DFT results

| Formula | Space group | experiment | Functional | Result |
|---|---|---|---|---|
| InZn2N2F | I-4m2 | - | HSE06 | calculated direct gap E_g^dir 1.63 eV |
| ReBiCs2O6 | Cm | - | HSE06 | calculated direct gap E_g^dir 2.62 eV |
| CuSi2P3 | Cmc21 | - | HSE06+D3 | calculated direct gap E_g^dir 1.66 eV; theoretical density 3.40 g/cm3; E_hull (compound itself excluded from the hull) 9 meV per atom |
| Nb3TeCl7 | P-3m1 | - | HSE06 | calculated direct gap E_g^dir 1.57 eV |
| MoO3 | Cc | MoO3 (orthorhombic alpha-MoO3, Pnma): smallest direct gap = 3.2 eV (nanostructure, diffuse reflectance spectroscopy) | HSE06 | calculated direct gap E_g^dir 3.78 eV |
| GeBr2 | P-3m1 | - | HSE06 | calculated direct gap E_g^dir 2.92 eV |
| Pb3Br4Cl10 | C2/m | - | HSE06 | calculated direct gap E_g^dir 2.89 eV |
| ZnCN2 | R-3m | - | HSE06 | calculated direct gap E_g^dir 4.77 eV |
| Pd4Zr3As4 | I-42m | - | r2SCAN+rVV10 | calculated direct gap E_g^dir 0.93 eV |
| CaPbSb2Br4 | P21/m | - | HSE06 | calculated direct gap E_g^dir 1.63 eV |
| TiPbF6 | F-43m | - | HSE06 | calculated direct gap E_g^dir 6.58 eV |
| HfCuTlSe3 | Cmcm | - | HSE06 | calculated direct gap E_g^dir 1.29 eV |
| SrO2 | I4/mmm | - | HSE06 | calculated direct gap E_g^dir 4.67 eV |
| Na2GaAlSi2O8 | P-4 | - | HSE06 | calculated direct gap E_g^dir 6.39 eV |
| ordered Rb0.5K0.5AuI2 | I222 | - | HSE06 | calculated direct gap E_g^dir 3.55 eV; calculated band gap with SOC 3.02 eV |
| elpasolite ScNaCs2Cl6 | - | - | HSE06 | calculated direct gap E_g^dir 5.55 eV |
| trirutile TiLi2F6 | - | - | HSE06 | calculated direct gap E_g^dir 6.79 eV |
| SrLi4N2 | I41/amd | - | HSE06 | calculated direct gap E_g^dir 2.11 eV |
| Si2P4O3F2 | C2 | - | r2SCAN | calculated direct gap E_g^dir 1.21 eV |
| HfCaS3 | Cmcm | - | r2SCAN+rVV10 | calculated direct gap E_g^dir 1.22 eV |
| LiKO | Cmce | - | HSE06 | calculated direct gap E_g^dir 3.07 eV |
| Al2K2Sb2O7 | P-3m1 | - | HSE06 | calculated direct gap E_g^dir 4.82 eV; theoretical density 3.57 g/cm3; E_hull (compound itself excluded from the hull) -50 meV per atom |
| NaCa2AgAs2 | Pmc21 | - | HSE06 | calculated direct gap E_g^dir 1.03 eV; theoretical density 4.36 g/cm3 |
| SrSc2Te4 | P2/m | - | HSE06 | calculated direct gap E_g^dir 0.93 eV |